Computed values

Q: What does DFT (PBE) give for the TiSiC2(10-10) surface (P63mc, hexagonal) (5.5-Å-thick slab)?
A: The calculated energy band gap is 0.41 eV.

Task: estimate the DFT (PBE) result for the MnZnOS(11-20) surface (P3m1, trigonal) (7.3-Å-thick slab).
Answer: calculated energy band gap 0.74 eV

Q: What does HSE06 hybrid DFT give for ordered CdS0.5Te0.5 (P3m1, trigonal)?
A: The calculated energy band gap is 0.90 eV.

Q: What does HSEsol give for a sheet of Sb2Se2Te (R-3m, rhombohedral) (1L nanosheet)?
A: The calculated energy band gap is 1.21 eV.

As measured, bulk W (Im-3m) has a band gap of 0 eV (a metal, no gap).
Task: estimate the DFT-LDA result for the (110) surface of W (tungsten) (11.2-Å-thick slab).
Answer: calculated energy band gap 0.00 eV

In experiments on BN (P-6m2), the optical gap is 5.83 eV (film, 1 layer, UV-vis absorption).
Task: estimate the PBE0@PBE result for a sheet of BN (P-6m2) (4 layers).
Answer: calculated energy band gap 6.37 eV

Task: estimate the PBEsol+D3(BJ) result for In2NP (P3m1, trigonal).
Answer: calculated energy band gap 0.00 eV

In the lab, bulk BiSI (Pnma) shows a band gap of 1.5 eV (powder, room-temperature diffuse reflectance).
Task: estimate the r2SCAN meta-GGA result for the (010) surface of demicheleite-(I) (bismuth sulfoiodide) (8.3-Å-thick slab).
Answer: calculated energy band gap 2.41 eV

Task: estimate the HSE06 hybrid DFT result for ZnVF5 (C2/c, monoclinic).
Answer: calculated energy band gap 3.27 eV

Q: What does HSE03 give for a (11-20) film of BeSiP2 (around 11 Å in thickness, indices relative to the ordered structure's axes, outermost P exchanged for Sb)?
A: The calculated energy band gap is 0.63 eV.

Q: What does HSE06@PBE give for Ge2STe (Cm)?
A: The calculated energy band gap is 0.94 eV.

Task: estimate the HSE06@PBE result for a (0001) film of AlN (aluminum nitride) (with a thickness of about 15 Å).
Answer: calculated energy band gap 4.36 eV

Task: estimate the HSE06 hybrid DFT result for the Cd2HgSeTe2(11-20) surface (P3m1, trigonal) (9.0-Å-thick slab).
Answer: calculated energy band gap 1.76 eV

Q: What does AM05 give for the ordered W0.5Mo0.5(001) surface (P21/m, monoclinic) (10.4-Å-thick slab)?
A: The calculated energy band gap is 0.00 eV.

As measured, bulk RuGe (B20 cubic, P213) has a band gap of 0.15 eV (ceramic, electrical resistivity).
Q: What does DFT (PBE) give for the RuGe(110) surface (Pm-3m, cubic) (8.6-Å-thick slab)?
A: The calculated energy band gap is 0.00 eV.

Q: What does DFT-LDA give for the TaGeC2(10-10) surface (P63mc, hexagonal) (11.3-Å-thick slab)?
A: The calculated energy band gap is 0.00 eV.

Q: What does r2SCAN meta-GGA give for CsCaBr3 (cesium calcium bromide) (P63/mmc, hexagonal)?
A: The calculated energy band gap is 4.81 eV.

Q: What does GLLB-SC give for CaMgTe4 (P21/c, monoclinic)?
A: The calculated energy band gap is 2.45 eV.

Experiment gives bulk ZnS (phase not stated) a band gap of 3.6 eV (300 K).
Task: estimate the r2SCAN meta-GGA result for the (001) surface of ZnS (zinc sulphide) (P42/mnm, tetragonal) (3.8-Å-thick slab).
Answer: calculated energy band gap 3.74 eV

Task: estimate the PBE+D4 result for the (100) surface of Cd3F2Br4 (I4/mmm) (16.2 Å film).
Answer: calculated energy band gap 1.80 eV

In experiments on CsPbBrCl2 (alloy, Pnma), the band gap is 2.88 eV.
Q: What does MS2 give for CsPbBrCl2 (Pmn21)?
A: The calculated energy band gap is 3.34 eV.

Q: What does revPBE give for the PtNiAl2(110) surface (P4/mmm, tetragonal) (10.5-Å-thick slab)?
A: The calculated energy band gap is 0.00 eV.

Q: What does DFT-LDA give for the In2AlP3(100) surface (I-4m2, tetragonal) (8.1-Å-thick slab)?
A: The calculated energy band gap is 1.17 eV.

Task: estimate the DFT (PBE) result for the (001) surface of ZrGeSi (C2/c) (4.5 Å film).
Answer: calculated energy band gap 0.00 eV

Task: estimate the PBE0@PBE result for the MgSn2O3(010) surface (P21/m, monoclinic) (8.0-Å-thick slab).
Answer: calculated energy band gap 2.66 eV

Q: What does vdW-DF give for the fluorite-type cobalt disilicide(111) surface (18.6-Å-thick slab)?
A: The calculated energy band gap is 0.00 eV.

Q: What does DFT (PBEsol) give for ordered Sc0.75In0.25N (C2/m, monoclinic)?
A: The calculated energy band gap is 0.63 eV.

Task: estimate the DFT (PBEsol) result for the (010) surface of Ga3Sb2P (Imm2) (12.5 Å film).
Answer: calculated energy band gap 0.22 eV

As measured, MgF2 (P42/mnm) has a band gap of 12.0 eV.
Q: What does r2SCAN meta-GGA give for rutile magnesium fluoride?
A: The calculated energy band gap is 7.99 eV.

Task: estimate the DFT (PBE) result for the CsGeBr2Cl(010) surface (Cm, monoclinic) (8.0-Å-thick slab).
Answer: calculated energy band gap 3.02 eV

In experiments on bulk Ag3Sb (phase not stated), the band gap is 0 eV (metallic, no gap).
Task: estimate the PBE+D3(BJ) result for the (100) surface of Ag3Sb (Pmmn) (7.2 Å film).
Answer: calculated energy band gap 0.00 eV

Measurements on HfS3 (P21/m) find an optical gap of 1.95 eV (ZrSe3 type, diffuse reflectance spectroscopy).
Task: estimate the HSE06@PBE result for HfS3 (hafnium trisulfide) (P21/m, monoclinic).
Answer: calculated energy band gap 2.00 eV